Calculated properties

LaOBr3 (space group P21) by r²SCAN+rVV10 with independent particles and HSE06's gap, where absorption reaches 1 per μm (remark: 0.43 eV above the gap) => absorption onset (α = 1 μm⁻¹) 3.21 eV
TlBi3O4Br2 (space group Amm2) by DFT (r2SCAN) => magnetic moment per atom 0.00 μB per atom
Cu2Ga4Te7 (space group C2) by DFT (r2SCAN) => lowest direct bandgap of the r²SCAN bands used as model input 0.96 eV; vs measured: Cu2Ga4Te7 (sphalerite, F-43m): optical gap 1.04 eV (300 K, absorption)
V4MoO13 (space group Pmm2) by DFT (r2SCAN) => ε∞ 5.29, lowest optical phonon frequency -68 1/cm, frequency of the highest optical mode at the Γ point (LO–TO splitting included) 1098 1/cm, maximum refractive index n over all polarization directions 2.50, largest principal component of the Born dynamical charge on vanadium 7.04 e
LiTh3AsO5 (space group P4/nmm) by DFT (r2SCAN) => calculated density 8.99 g/cm³, energy relative to the most stable decomposition products 0 meV/atom, cohesion energy 7.11 eV/atom
CdHSI (space group Pmn21) by DD-r²SCANH with spin-orbit coupling => calculated energy gap 2.76 eV
RbHgScSe3 (space group Cmcm) by hybrid DFT (HSE06) => calculated min. direct gap 2.18 eV
B2 YIr (space group Pm-3m) by DFT (r2SCAN) => mean atomic volume 19.9 A^3/atom; vs measured: volume 19.65 Å³/atom (diffraction)
Ba2TiO3(TeO3) (space group R3m) by hybrid DFT (HSE06) => magnetic moment per atom 0.00 μB per atom
Ti2NbN3 (space group P63/mmc) by DFT (r2SCAN) => calculated density 6.46 g/cm³, energy relative to the most stable decomposition products 2 meV/atom, cohesion energy 6.77 eV/atom, DOS at the Fermi level 0.32 per eV per atom
MgTi3N4 (space group Cmmm) by DFT (r2SCAN) => mean atomic volume 9.5 A^3/atom
RbTl3I4 (space group Pm-3m) by r²SCAN+rVV10 => formation enthalpy -0.95 eV/atom
AcNbO4 (space group I41/a) by DFT (r2SCAN) => mean atomic volume 15.3 A^3/atom
Sr2BeO3 (space group Cmce) by DFT (r2SCAN) => r2SCAN electronic dielectric constant 3.45
LiI3·2H2O (space group P1) by r²SCAN+rVV10 (remark: without LO-TO splitting) => top zone-centre optical mode 3702 1/cm
CaPb3F8 (space group Pm-3m) by hybrid DFT (HSE06) => calculated min. direct gap 5.77 eV
Ba2TaNb4O9 (space group P4/mmm) by DFT (r2SCAN) => formation enthalpy -2.84 eV/atom
KNaZnO2 (space group C2/m) by DFT (r2SCAN) => calculated min. direct gap 2.33 eV
Pb2O(CO3) (space group C2/m) by r²SCAN+rVV10 => magnetic moment per atom 0.00 μB per atom
Ba3CaBr8 (space group P-43m) by r²SCAN+rVV10 (remark: without LO-TO splitting) => top zone-centre optical mode 158 1/cm
Ni3Be2Si4 (space group P-3m1) by DFT (r2SCAN) => plasma energy (minimum over polarisation directions) 6.53 eV, solar absorptance of a flat surface 28 %, plasmonic figure of merit −ε′/ε″ at 633 nm 2.55, R(633 nm) 79 %, visible light transmittance of a film 10 nm thick 65 %, difference in reflectivity between polarization directions at a wavelength of 633 nm 3 points
SrAu2O4 (space group I41/a) by hybrid DFT (HSE06) => calculated energy gap 3.26 eV
TlPb2SbTe4 (space group Cmmm) by r²SCAN+rVV10 => lowest optical phonon frequency 27 1/cm, frequency of the highest optical mode at the Γ point (LO–TO splitting included) 137 1/cm
TcRh4 (space group R-3m) by DFT (r2SCAN) => formation enthalpy -0.04 eV/atom